DFT results

GW (G0W0@HSE06) run on chalcopyrite CuInS2 (I-42d), +1% biaxial strain in the (001) plane finished: calculated energy band gap = 1.00 eV; vs experimental value: unstrained CuInS2 (chalcopyrite, I-42d): band gap 1.53 eV (300 K)
DFT (PBEsol) run on Hf₃WO₈ (Immm) finished: min. optical phonon freq. at Γ (imag. as negative) = 32.91 cm^-1
PET-OMat-S+D3(BJ) (machine-learned potential) run on In₂B₃N₅ (I-4m2) finished: min. optical phonon freq. at Γ (imag. as negative) = 32.39 cm^-1
rVV10 run on ordered Hf₀.₅Ti₀.₅O₃ (Pm) finished: heat of formation = -2.39 eV per atom
r²SCAN+SOC run on MoRu₃Al₂ (P4/mmm) finished: near-Fermi-level density of states (DOS, window half-width ≈ 0.4 eV) = 0.585 states/eV per atom
DFT (PBEsol) run on LiZrRuAs (F-43m) (remark: without LO-TO splitting) finished: top zone-centre optical mode = 397 cm^-1
r²SCAN+SOC run on La₄Pd₂Zn₂BC (I4/mmm), +1.2% [100] uniaxial strain finished: atomic volume = 23.4 Å³/atom
DFT (PBEsol) run on ordered HgS₀.₂₅Te₀.₇₅ (Cm) finished: arithmetic mean of the Voigt and Reuss shear moduli = 13.09 GPa, Hill-averaged Young's modulus = 35.71 GPa, maximum zone-centre phonon frequency ω_max of the modelled cell = 225.7 cm^-1, νH = 0.364, polycrystalline longitudinal sound velocity = 2.793 km s⁻¹, speed of sound (shear waves, polycrystal) = 1.290 km s⁻¹
DFT (PBEsol) run on Cu₃AsS₄ (P-43m) finished: atomic volume = 17.8 Å³/atom; vs experimental value: Cu3AsS4 (Pmn21): volume 18.27 Å³/atom (diffraction)
PET-MAD-S 1.6 (machine-learned potential) run on InAl4N5 (Imm2), -3% biaxial strain in the (001) plane, other dimensions held finished: E_strain = 28.55 meV/atom, mean in-plane stress σ∥ (positive = tensile) = -14.29 GPa
HISS run on FeAl2 (Fmmm) finished: magnetization M = 0.00 Bohr magnetons per atom
DFT (PBEsol) run on T′-La₂CuO₄ (I4/mmm), +1% (110) biaxial strain (remark: without LO-TO splitting) finished: top zone-centre optical mode = 478 cm^-1; vs experimental value: unstrained La2CuO4 (Cmce): highest zone-centre phonon 684 cm⁻¹ (10 K, infrared reflectance with Kramers-Kronig analysis)
DFT (PBEsol) run on WPd₂ (Immm) finished: near-Fermi-level density of states (DOS, window half-width ≈ 0.2 eV) = 0.570 states/eV per atom, average electron speed at the Fermi level = 4.946 10⁵ m/s, arithmetic mean of the Voigt and Reuss shear moduli = 122.0 GPa, Hill-averaged Young's modulus = 318.5 GPa, νH = 0.305, polycrystalline longitudinal sound velocity = 5.378 km s⁻¹
DFT (PBEsol) run on CaPt2SiGe (I4mm) finished: directionally averaged bare plasma frequency = 5.238 eV, ħω_p,ab = 5.399 eV, c-axis unscreened plasma energy = 4.901 eV, orientation-averaged ρλ product = 11.38 10⁻¹⁶ Ω m², ab-plane ρ × λ = 10.16 10⁻¹⁶ Ω m², ρ0 × λ (∥ c) = 14.97 10⁻¹⁶ Ω m²
DFT (r2SCAN) run on Al2B3N5 (R3m), -2.25% biaxial strain in the (0001) plane finished: perpendicular strain ε⊥ along the (0001) normal = 0.533 %
PET-OMat-S (machine-learned potential) run on MgZr₂Pd₃ (P4/mmm) finished: min. optical phonon freq. at Γ (imag. as negative) = 64.21 cm^-1
HISS run on Zr₂AgSi (P4/mmm) (remark: without LO-TO splitting) finished: top zone-centre optical mode = 358 cm^-1
hybrid DFT (HSE06) run on AuSnBi (P3m1) finished: atomic volume = 26.8 Å³/atom
DFT (PBEsol) run on ScPb (P2₁/m) finished: atomic volume = 24.5 Å³/atom
DFT (PBEsol) run on Li₂BaTiO₄ (I-42m) finished: calculated minimum direct band gap = 4.668 eV
DFT-LDA run on InGa₄As₂P₃ (R3m) finished: heat of formation = -0.32 eV per atom
PET-OMAD-S (machine-learned potential) run on Na₂CdSiS₂Se₂ (Fmm2) finished: heat of formation = -0.79 eV per atom
B3LYP run on Rb2NaGaI4 (P2/m), at 1 GPa finished: calculated minimum direct band gap = 4.329 eV
PET-OMat-S (machine-learned potential) run on MnCu₄In (F-43m), +2% [110] uniaxial strain finished: min. optical phonon freq. at Γ (imag. as negative) = 60.96 cm^-1
EAM (force field) run on Ta₂NiAl₃ (P6₃/mmc) (remark: doubtful: it relaxed to a cell whose proportions differ from the given one's by over 8%; without LO-TO splitting) finished: top zone-centre optical mode = 448 cm^-1
MACE-MPA-0 (machine-learned potential) run on Li2Tl2STe3 (C2), +1% biaxial strain in the (001) plane finished: atomic volume = 31.8 Å³/atom
TASK run on LiRuF₆ (R-3) finished: maximum spin magnetic moment on a single atom = 2.270 Bohr magnetons
DFT (PBEsol) run on Cs₂TeSOF₄ (Cm) finished: arithmetic mean of the Voigt and Reuss shear moduli = 4.99 GPa, Hill-averaged Young's modulus = 13.56 GPa, νH = 0.358, polycrystalline longitudinal sound velocity = 2.299 km s⁻¹, speed of sound (shear waves, polycrystal) = 1.081 km s⁻¹
r²SCAN+rVV10 run on In₂MnZnF₆ (Fm-3m), -1% (110) biaxial strain finished: atomic volume = 14.2 Å³/atom
DFT (PBEsol) run on AuAg (P-6m2) finished: atomic volume = 20.7 Å³/atom
r²SCAN-L run on NbRhAl₂ (P4/mmm) finished: heat of formation = -0.71 eV per atom
DFT (r2SCAN) run on MgHf3As4 (Pm-3m) finished: near-Fermi-level density of states (DOS, window half-width ≈ 0.2 eV) = 0.298 states/eV per atom